{"formula": "orthorhombic PdSeS", "sg": "#29", "xc": "rVV10", "d_max from Pd to its first coordination shell [Å]": 2.501}
{"formula": "rhombohedral MoNiGe₄", "sg": "#166", "xc": "DFT (r2SCAN)", "heat of formation [eV/atom]": 0.11}
{"formula": "rhombohedral MgCoO₂", "sg": "#160", "xc": "PET-OMat-S (machine-learned potential)", "remark": "not the ground state", "B_0 [GPa]": 118}
{"formula": "akimotoite (magnesium metasilicate)", "sg": "#148", "case": "-1.5% biaxial strain in the (0001) plane", "xc": "rigid-ion Morse (force field)", "V/N [A^3/atom]": 9.0, "observed": "unstrained MgSiO3 (R-3): volume 8.75 Å³/atom (diffraction)"}
{"formula": "tetragonal HfZr₂VO₈", "sg": "#121", "xc": "optB88-vdW", "magnetic moment per atom [μ_B/atom]": 0.08}
{"formula": "cubic lead hafnium oxide", "sg": "#221", "case": "started as Pmmm", "xc": "HSEsol", "calculated direct band gap [eV]": 3.439, "observed": "PbHfO3 (perovskite, Pbam): band gap 3.4 eV (optical measurement)"}
{"formula": "orthorhombic VNbO₄", "sg": "#65", "case": "-0.8% biaxial strain in the (001) plane", "xc": "DFT-PBEsol", "V/N [A^3/atom]": 10.7}
{"formula": "C15 CaPd₂", "sg": "#227", "case": "at 3 GPa", "xc": "DFT (r2SCAN)", "V/N [A^3/atom]": 18.4}
{"formula": "tetragonal GeSiS₄", "sg": "#115", "xc": "r2SCAN+rVV10", "B_0 [GPa]": 36}
{"formula": "triclinic MgZrS₃", "sg": "#1", "xc": "mBJ", "hole effective mass (harmonic mean over directions) [m_e]": 1.466}
{"formula": "cubic KLaTiNbO₆", "sg": "#216", "case": "on the lattice of KLaZrNbO6", "xc": "DFT-PBEsol", "DOS within ~0.2 eV of E_F [states/eV per atom]": 0.240}
{"formula": "monoclinic MgZnO₂", "sg": "#12", "xc": "PBE0", "calculated energy band gap [eV]": 4.60, "observed": "Mg0.5Zn0.5O (alloy): band gap 4.5 eV (film)"}
{"formula": "wurtzite MgTe", "sg": "P63mc", "case": "+2% biaxial strain in the (0001) plane", "xc": "PBE0@PBE", "calculated direct band gap [eV]": 3.581, "observed": "unstrained MgTe (β, wurtzite, P63mc): band gap 3.49 eV (direct)"}
{"formula": "SnMoSe₄", "case": "nanosheet, +1.6% uniaxial strain in its plane, at right angles to a shortest lattice vector", "xc": "DFT (LDA)", "DOS within ~0.2 eV of E_F [states/eV per atom]": 0.321, "uniaxial membrane stress (negative in compression) [N/m]": 0.966}
{"formula": "rhombohedral AgInSe₂ (AISe)", "sg": "#160", "xc": "DFT-PBEsol", "DOS within ~0.2 eV of E_F [states/eV per atom]": 0.177, "relative energy E_rel (reference: I4̄2d structure) [meV atom⁻¹]": 65.47}
{"formula": "W3MoS7Se", "sg": "P3m1", "case": "-1.5% uniaxial strain along [1-100]", "xc": "GFN1-xTB (tight binding)", "V/N [A^3/atom]": 17.1}